DFT results

Ag3Zr2F14 (space group P-1) was studied in r2SCAN meta-GGA, where its magnetic moment per atom equals 0.00 μ_B/atom. Br3CsZn (space group No. 15) was studied in r2SCAN+rVV10, where its magnetic moment per atom equals 0.00 μ_B/atom. Within r2SCAN meta-GGA, 24R-CSi is found to have a ΔE_f of -0.29 eV/atom. In the lab, CSi (β, cubic, F-43m) shows a formation enthalpy of -65.3 kJ/mol, or -0.338 eV/atom (298 K). O12Rb3U4 (space group No. 229) was studied in TASK, where its theoretical E_g equals 0.00 eV. Within HSE06 hybrid DFT, Ba17Cr12S36Sn (space group No. 1) is found to have a ΔE_f of -1.66 eV/atom. Within r2SCAN meta-GGA, the (111) surface of HfTi2Ge (space group Cmcm) is found to have a work function of 4.11 eV. Within HSE06 hybrid DFT, Ruddlesden-Popper Sr2TiO4 (space group I4/mmm) is found to have a theoretical E_g of 3.52 eV. As measured, Sr2TiO4 (I4/mmm) has a band gap of 3.52 eV (powder, 295 K, diffuse reflectance). Within MS2, GaPtZn (space group No. 131) is found to have a crystallographic density D_x of 10.79 g/cc and a N(E_F) of 0.38 per eV per atom.